With PET-OMat-S (machine-learned potential), we obtain for Al7P4As3 (#160) an elastic constant C44 of 38.03 GPa, a Poisson's ratio (Hill average) of 0.258, a Vickers hardness (empirical estimate) of 6.534 GPa, a longitudinal speed of sound in a polycrystal of 6.759 km/s, a transverse speed of sound in a polycrystal of 3.861 km/s and an elastic Debye temperature of 456.1 K.

With DFT (PBE), we obtain for ordered AlAs0.75P0.25 (#215) an elastic constant C44 of 53.44 GPa, a Poisson's ratio (Hill average) of 0.255, a Vickers hardness (empirical estimate) of 6.278 GPa, a longitudinal speed of sound in a polycrystal of 6.185 km/s, a transverse speed of sound in a polycrystal of 3.546 km/s and an elastic Debye temperature of 413.4 K.

With PBE+D3, we obtain for trigonal tellurium (#152) an elastic constant C44 of 41.56 GPa, a Poisson's ratio (Hill average) of 0.223, a longitudinal speed of sound in a polycrystal of 3.114 km/s, a transverse speed of sound in a polycrystal of 1.859 km/s and an elastic Debye temperature of 191.0 K. Measurements on it find a C44 of 30.94 GPa (single crystal), a Poisson's ratio of 0.33 (hexagonal), a longitudinal speed of sound of 2610 m/s, a transverse speed of sound of 1.41 km/s (polycrystal, 98% dense, ultrasonic pulse-echo) and a Debye temperature of 153 K (trigonal).

Calculations on AlNiRuTi (#99) with PET-OMat-S (machine-learned potential) yield an elastic constant C44 of 78.39 GPa, a Poisson's ratio (Hill average) of 0.288, a longitudinal speed of sound in a polycrystal of 6.401 km/s, a transverse speed of sound in a polycrystal of 3.493 km/s and an elastic Debye temperature of 486.3 K.

Calculations on ordered Sn0.5Ge0.5O2 (#119) with rigid-ion Morse (force field) yield an elastic constant C44 of 74.14 GPa, a Poisson's ratio (Hill average) of 0.315, a longitudinal speed of sound in a polycrystal of 7.183 km/s, a transverse speed of sound in a polycrystal of 3.733 km/s and an elastic Debye temperature of 548.0 K.

With DFT (PBEsol), we obtain for NaCl-type lanthanum monotelluride an elastic constant C44 of 6.68 GPa and a Poisson's ratio (Hill average) of 0.341.

Calculations on SnInAg6 (#123) with SevenNet-0 (machine-learned potential) yield an elastic constant C44 of 11.08 GPa.

With MACE-MPA-0 (machine-learned potential), we obtain for Ru2CoNi (P3m1) an elastic constant C44 of 103.7 GPa, a Poisson's ratio (Hill average) of 0.271, a longitudinal speed of sound in a polycrystal of 6.123 km/s, a transverse speed of sound in a polycrystal of 3.431 km/s and an elastic Debye temperature of 488.1 K.

Calculations on Mo (Im-3m) with DFT (PBEsol) yield an elastic constant C44 of 107.3 GPa, a Drude plasma energy (mean over directions) of 8.824 eV, a resistivity times mean free path, ρλ (mean over directions) of 5.862 10⁻¹⁶ Ω m², a Poisson's ratio (Hill average) of 0.305, a longitudinal speed of sound in a polycrystal of 6.583 km/s and a transverse speed of sound in a polycrystal of 3.490 km/s. In the lab, it shows a C44 of 109 GPa (body-centered cubic, quoted earlier experiment), a plasma energy of 7.46 eV (by Drude fit to optical constants), a Poisson's ratio of 0.293 (bcc, 298 K), a longitudinal speed of sound of 6.48 km/s and a transverse speed of sound of 3.35 km/s (polycrystal, 295 K). In the lab, Mo (Im-3m) shows a product of resistivity and mean free path of 7.7 10⁻¹⁶ Ω m² (film, 295 K, by Fuchs' model, Fuchs-Sondheimer fit of resistivity against thickness).

Calculations on Zr2Nb4C3N3 (P3m1) with MACE-MPA-0 (machine-learned potential) yield an elastic constant C44 of 133.7 GPa.

With SevenNet-l3i5 (machine-learned potential), we obtain for AlGa2YO6 (#146) an elastic constant C44 of 63.65 GPa, a Poisson's ratio (Hill average) of 0.320, a longitudinal speed of sound in a polycrystal of 6.848 km/s, a transverse speed of sound in a polycrystal of 3.523 km/s and an elastic Debye temperature of 530.7 K.

With PET-OMat-S+D3(BJ) (machine-learned potential), we obtain for Bi6PbSe10 (#166) an elastic constant C44 of 23.51 GPa.

Calculations on fcc copper with DFT (PBEsol) yield an elastic constant C44 of 92.09 GPa, a Poisson's ratio (Hill average) of 0.341, a longitudinal speed of sound in a polycrystal of 5.121 km/s, a transverse speed of sound in a polycrystal of 2.514 km/s and an elastic Debye temperature of 374.1 K. Experimentally, it has a C44 of 75.4 GPa (at room temperature, by averaging published measurements, on single crystals), a Poisson's ratio of 0.35 (298 K), a longitudinal speed of sound of 4600 m/s, or 4.6 km/s (293 K), a transverse speed of sound of 2.27 km/s (approximate) and a Debye temperature of 320 K (calorimetric).

With DFT (PBEsol), we obtain for In2NP (#115) an elastic constant C44 of 43.85 GPa, a Poisson's ratio (Hill average) of 0.327, a Vickers hardness (empirical estimate) of 5.384 GPa, a longitudinal speed of sound in a polycrystal of 4.938 km/s, a transverse speed of sound in a polycrystal of 2.502 km/s and an elastic Debye temperature of 307.5 K.

Calculations on Pt (Fm-3m) with DFT (PBEsol) yield an elastic constant C44 of 84.23 GPa. In the lab, it shows a C44 of 76.5 GPa (fcc).

Calculations on CoPtAl2 (P4/mmm) with PET-OMat-S (machine-learned potential) yield an elastic constant C44 of 99.60 GPa and a Poisson's ratio (Hill average) of 0.382.

Calculations on Al2LaYO6 (#164) with SevenNet-l3i5 (machine-learned potential) yield an elastic constant C44 of 111.1 GPa, a Poisson's ratio (Hill average) of 0.345, a longitudinal speed of sound in a polycrystal of 6.827 km/s, a transverse speed of sound in a polycrystal of 3.323 km/s and an elastic Debye temperature of 474.1 K.

Calculations on Al2SeS (P-3m1) with CHGNet 0.3.0+D3(BJ) (machine-learned potential) yield an elastic constant C44 of 9.98 GPa and a Poisson's ratio (Hill average) of 0.360.

With PET-OMat-S (machine-learned potential), we obtain for Pt2Co3Mn3 (#115) an elastic constant C44 of 113.4 GPa.

Calculations on BaAlPb (P-6m2) with PET-MAD-S 1.6 (machine-learned potential) yield an elastic constant C44 of 24.36 GPa, a Poisson's ratio (Hill average) of 0.225, a longitudinal speed of sound in a polycrystal of 3.353 km/s, a transverse speed of sound in a polycrystal of 1.998 km/s and an elastic Debye temperature of 203.7 K.

Calculations on ordered Cd0.5Zn0.5SnO3 (#146) with MACE-MPA-0 (machine-learned potential) yield an elastic constant C44 of 17.77 GPa, a Poisson's ratio (Hill average) of 0.374, a longitudinal speed of sound in a polycrystal of 5.129 km/s, a transverse speed of sound in a polycrystal of 2.303 km/s and an elastic Debye temperature of 331.9 K.

Calculations on Sn2CGe (#115) with PET-OMat-S (machine-learned potential) yield an elastic constant C44 of 42.50 GPa, a Poisson's ratio (Hill average) of 0.292, a Vickers hardness (empirical estimate) of 4.796 GPa, a longitudinal speed of sound in a polycrystal of 4.279 km/s, a transverse speed of sound in a polycrystal of 2.319 km/s and an elastic Debye temperature of 272.3 K.

With PET-OMAD-S (machine-learned potential), we obtain for Ca2Mg4SbBi3 (#156) an elastic constant C44 of 26.54 GPa, a Poisson's ratio (Hill average) of 0.230, a longitudinal speed of sound in a polycrystal of 3.635 km/s, a transverse speed of sound in a polycrystal of 2.151 km/s and an elastic Debye temperature of 231.0 K.

With DFT (PBEsol), we obtain for osbornite (titanium mononitride) an elastic constant C44 of 168.1 GPa, a Poisson's ratio (Hill average) of 0.232, a longitudinal speed of sound in a polycrystal of 10.17 km/s, a transverse speed of sound in a polycrystal of 6.007 km/s and an elastic Debye temperature of 941.3 K. Experimentally, it has a C44 of 170 GPa (cubic), a Poisson's ratio of 0.22 (ceramic), a longitudinal speed of sound of 9.4 km/s (Brillouin scattering), a transverse speed of sound of 5.72 km/s (Brillouin scattering) and a Debye temperature of 636 K (B1, calorimetric, computed per mole of metal atoms, not per mole of all atoms, low-temperature specific heat).

With PET-OMAD-S (machine-learned potential), we obtain for Sc3YP4 (#166) an elastic constant C44 of 81.67 GPa, a Poisson's ratio (Hill average) of 0.221, a longitudinal speed of sound in a polycrystal of 6.780 km/s, a transverse speed of sound in a polycrystal of 4.056 km/s and an elastic Debye temperature of 500.4 K.

With GFN1-xTB (tight binding), we obtain for ordered Si0.5Ge0.3Sn0.2 (#160) an elastic constant C44 of 25.80 GPa, a Poisson's ratio (Hill average) of 0.311, a Vickers hardness (empirical estimate) of 4.692 GPa, a longitudinal speed of sound in a polycrystal of 5.275 km/s, a transverse speed of sound in a polycrystal of 2.763 km/s and an elastic Debye temperature of 317.6 K.

Calculations on NbTa4TiC6 (#156) with PET-OMat-S (machine-learned potential) yield an elastic constant C44 of 205.7 GPa.

Calculations on SnLi4O4 (#87) with PET-OMAD-S (machine-learned potential) yield an elastic constant C44 of 5.89 GPa and a Poisson's ratio (Hill average) of 0.374.

Calculations on WZrNa2S4 (#187) with PET-OMAD-S (machine-learned potential) yield an elastic constant C44 of 32.71 GPa, a Poisson's ratio (Hill average) of 0.275, a longitudinal speed of sound in a polycrystal of 4.744 km/s, a transverse speed of sound in a polycrystal of 2.644 km/s and an elastic Debye temperature of 333.6 K.

With optB88-vdW, we obtain for Ir3Ta (#221) (at the lattice parameters of FeIr3) an elastic constant C44 of 322.3 GPa, a Poisson's ratio (Hill average) of 0.263, a longitudinal speed of sound in a polycrystal of 6.014 km/s, a transverse speed of sound in a polycrystal of 3.411 km/s and an elastic Debye temperature of 467.6 K.

With r2SCAN meta-GGA, we obtain for AgSrAs (#194) an elastic constant C44 of 29.45 GPa, a Poisson's ratio (Hill average) of 0.240, a longitudinal speed of sound in a polycrystal of 4.132 km/s, a transverse speed of sound in a polycrystal of 2.416 km/s and an elastic Debye temperature of 272.9 K. When it is measured, the Debye temperature is 220 K (single crystal, calorimetric, low-temperature Cp/T fit with T^3 and T^5 terms).

With MACE-MPA-0 (machine-learned potential), we obtain for As2AlNP2 (P3m1) (remark: doubtful: it relaxed to a cell whose proportions differ from the given one's by over 8%) an elastic constant C44 of 4.34 GPa.